DFT results

Calculations on cubic sodium niobate with GW (G0W0@PBE) yield a computed VBM–CBM gap of 2.50 eV. As measured, NaNbO3 (Pm-3m) has an optical gap of 3.29 eV (cubic, powder, polymerised gel synthesis, UV-visible absorption).

Calculations on Mn$_{3}$Zn$_{2}$Ga [P4/mmm, No. 123] with revPBE yield a computed VBM–CBM gap of 0.00 eV.

With hybrid DFT (HSE06), we obtain for CdLaScO$_{4}$ [I4mm, No. 107] a computed VBM–CBM gap of 2.29 eV.

Calculations on copper indium telluride [R$\bar{3}$m, No. 166] with WC yield a computed VBM–CBM gap of 0.00 eV. Experiment gives CuInTe2 (I-42d) a band gap of 0.97 eV (single crystal, 300 K, direct, n-type, In-annealed, optical absorption).

Calculations on Ga6P5As [P3m1] with GW (G0W0@PBE) yield a computed VBM–CBM gap of 1.95 eV.

Calculations on WMoS$_{2}$Se$_{2}$ [P$\bar{6}$m2, No. 187] with PBE0 yield a computed VBM–CBM gap of 1.74 eV. Experimentally, WMoS2Se2 (alloy, P63/mmc) has an optical gap of 1.74 eV (nanostructure, UV-Vis absorbance).

Calculations on BaAl$_{2}$ZrO$_{6}$ [R32, No. 155] (at 8 GPa) with HSE06@PBE yield a computed VBM–CBM gap of 5.02 eV.

Calculations on a 2D slab of WPBr with DFT-PBEsol yield a computed VBM–CBM gap of 0.42 eV.

With DFT-PBE, we obtain for Cd$_{2}$F$_{3}$Cl [R3m, No. 160] (at 2 GPa) a computed VBM–CBM gap of 2.75 eV.

Calculations on C [Fd-3m] with PBEsol0 yield a computed VBM–CBM gap of 5.99 eV. Measurements on it find a band gap of 5.5 eV (diamond, 300 K).

Calculations on Ba$_{2}$TiSnO$_{6}$ [Amm2, No. 38] with DFT (r2SCAN) yield a computed VBM–CBM gap of 2.79 eV.

With HSE06@PBE, we obtain for 2H-silicon (+2.4% uniaxial strain along [1-100]) a computed VBM–CBM gap of 0.70 eV. In the lab, unstrained Si (4-layer polytype, P63/mmc) shows a band gap of 1.2 eV (optical transmission).

Calculations on MgZn$_{2}$O$_{3}$ [Cm, No. 8] with RPBE yield a computed VBM–CBM gap of 1.50 eV. When MgZn2O3 (alloy, P63mc) is measured, the band gap is 3.99 eV (film, optical transmission).

With DFT-PBEsol, we obtain for cubic ceria (+2% biaxial strain in the (111) plane) a computed VBM–CBM gap of 1.91 eV. Experimentally, unstrained CeO2 (fluorite, Fm-3m) has a band gap of 3.2 eV (single crystal, UV-visible absorption).

Calculations on rutile FeF2 [P42/mnm] (+0.5% uniaxial strain along [001]) with r2SCAN0 yield a computed VBM–CBM gap of 4.68 eV.

Calculations on HfZr$_{2}$VN$_{4}$ [P4mm, No. 99] with DFT-PBE yield a computed VBM–CBM gap of 0.00 eV.